PdCu₄Bi (F4̄3m, No. 216), on the lattice of PdCu4Sb | r²SCAN (remark: without LO-TO splitting) | maximum zone-center phonon frequency (no LO-TO splitting): 325 cm^-1
BaMgSe₂ (Cmcm, No. 63), on the lattice of BaMgS2 | SOGGA (remark: without LO-TO splitting) | maximum zone-center phonon frequency (no LO-TO splitting): 374 cm^-1
rock-salt GaTe (Fm3̄m, No. 225), +2.25% shear strain between [001] and [110] | GGA-PBEsol (remark: without LO-TO splitting) | maximum zone-center phonon frequency (no LO-TO splitting): 92 cm^-1; vs expt.: unstrained GaTe (monoclinic layered, C2/m): highest zone-centre phonon 280 cm⁻¹ (300 K, Raman spectroscopy)
VSiO2 (R-3m) | HSE (remark: doubtful: the run may have ended in a false, metastable or unconverged electronic or spin state; without LO-TO splitting) | maximum zone-center phonon frequency (no LO-TO splitting): 694 cm^-1
TiMoS3Se (P3m1), +2.25% uniaxial strain along [11-20], other dimensions held | r2SCAN+D3(BJ) (remark: without LO-TO splitting) | maximum zone-center phonon frequency (no LO-TO splitting): 421 cm^-1
Li₂ZnThTe₄ (P2/m, No. 10) | PET-OMat-S (machine-learned potential) (remark: without LO-TO splitting) | maximum zone-center phonon frequency (no LO-TO splitting): 267 cm^-1
AlCu (P6/mmm), +2.4% uniaxial strain along [1-100], other dimensions held | HSE (remark: doubtful: differences from other cells or methods may come from unequal k-meshes, smearings or other settings; without LO-TO splitting) | maximum zone-center phonon frequency (no LO-TO splitting): 335 cm^-1
HfCr₂N (P4/nmm, No. 129), on the lattice of HfV2N | MACE-MPA-0 (machine-learned potential) (remark: without LO-TO splitting) | maximum zone-center phonon frequency (no LO-TO splitting): 507 cm^-1
Al3B2P4Sb (R3m) | GGA-PBEsol (remark: without LO-TO splitting) | maximum zone-center phonon frequency (no LO-TO splitting): 726 cm^-1
Au2AgZn (P4/mmm), at 3 GPa | HISS (remark: without LO-TO splitting) | maximum zone-center phonon frequency (no LO-TO splitting): 178 cm^-1
Ti₃Ru₂Ga (P4/mmm, No. 123), on the lattice of Ti3Fe2Ga | MACE-MPA-0 (machine-learned potential) (remark: without LO-TO splitting) | maximum zone-center phonon frequency (no LO-TO splitting): 325 cm^-1
Cs₃TlF₄ (R3m, No. 160), +2% biaxial strain in the (0001) plane | GGA-PBEsol (remark: without LO-TO splitting) | maximum zone-center phonon frequency (no LO-TO splitting): 208 cm^-1
YGaF₆ (Fm3̄m, No. 225), +2% biaxial strain in the (001) plane | r²SCAN (remark: without LO-TO splitting) | maximum zone-center phonon frequency (no LO-TO splitting): 622 cm^-1
Ba₂LaRuO₆ (P1̄, No. 2), +0.5% biaxial strain in the (100) plane | HSE (remark: not the ground state; without LO-TO splitting) | maximum zone-center phonon frequency (no LO-TO splitting): 755 cm^-1
CsK₂Cl₃ (P3̄m1, No. 164) | r²SCAN (remark: without LO-TO splitting) | maximum zone-center phonon frequency (no LO-TO splitting): 178 cm^-1
SbTaO4 (I41/a) | HISS (remark: without LO-TO splitting) | maximum zone-center phonon frequency (no LO-TO splitting): 830 cm^-1
Ti₃Mo₂Si₂C₇ (R3m, No. 160), -1.5% biaxial strain in the (0001) plane | r²SCAN (remark: without LO-TO splitting) | maximum zone-center phonon frequency (no LO-TO splitting): 820 cm^-1
CaNiZnSi2 (I-4m2) | PET-OMat-S (machine-learned potential) (remark: without LO-TO splitting) | maximum zone-center phonon frequency (no LO-TO splitting): 416 cm^-1
Pt₂Si (Fm3̄m, No. 225) | MACE-MPA-0 (machine-learned potential) (remark: without LO-TO splitting) | maximum zone-center phonon frequency (no LO-TO splitting): 304 cm^-1
Co₄CuAgAl₂ (Cmmm, No. 65) | EAM (force field) (remark: without LO-TO splitting) | maximum zone-center phonon frequency (no LO-TO splitting): 325 cm^-1
ZrV2C (Cmcm) | HSE (remark: without LO-TO splitting) | maximum zone-center phonon frequency (no LO-TO splitting): 523 cm^-1
LiY₂Ag (P4/mmm, No. 123) | PET-MAD-S 1.6 (machine-learned potential) (remark: without LO-TO splitting) | maximum zone-center phonon frequency (no LO-TO splitting): 339 cm^-1
Na₃In₂GaO₆ (P3̄1m, No. 162), -1% uniaxial strain along [0001] | GGA-PBEsol (remark: without LO-TO splitting) | maximum zone-center phonon frequency (no LO-TO splitting): 510 cm^-1
ordered KNa₀.₅Li₀.₅Te (P4̄m2, No. 115) | GGA-PBEsol (remark: without LO-TO splitting) | maximum zone-center phonon frequency (no LO-TO splitting): 265 cm^-1
CdGeBi₂ (I4̄2d, No. 122), on the lattice of CdPbBi2 | PET-OMAD-S (machine-learned potential) (remark: without LO-TO splitting) | maximum zone-center phonon frequency (no LO-TO splitting): 153 cm^-1
SnSb₂Te₄ (R3̄m, No. 166) | LDA (remark: without LO-TO splitting) | maximum zone-center phonon frequency (no LO-TO splitting): 163 cm^-1; vs expt.: highest zone-centre phonon 162.4 cm⁻¹ (rhombohedral septuple-layer, single crystal, 300 K, Raman)
AgHg2GaTe4 (I-42m) | GGA-PBEsol (remark: without LO-TO splitting) | maximum zone-center phonon frequency (no LO-TO splitting): 192 cm^-1
Co₂PtPdSi₂ (P4mm, No. 99), +2.25% uniaxial strain along [110] | HSE (remark: without LO-TO splitting) | maximum zone-center phonon frequency (no LO-TO splitting): 444 cm^-1
Sc₆Sb₂PS₃ (C2/m, No. 12), on the lattice of Sc6As2PS3 | PET-OMAD-S (machine-learned potential) (remark: without LO-TO splitting) | maximum zone-center phonon frequency (no LO-TO splitting): 369 cm^-1
Hf₂V₃Co (R3̄m, No. 166) | r²SCAN (remark: without LO-TO splitting) | maximum zone-center phonon frequency (no LO-TO splitting): 329 cm^-1
K₂ZnCl₄ (I4/mmm, No. 139) | HSE (remark: without LO-TO splitting) | maximum zone-center phonon frequency (no LO-TO splitting): 220 cm^-1
Sr₂Al₂O₅ (C2/m, No. 12) | r²SCAN (remark: without LO-TO splitting) | maximum zone-center phonon frequency (no LO-TO splitting): 755 cm^-1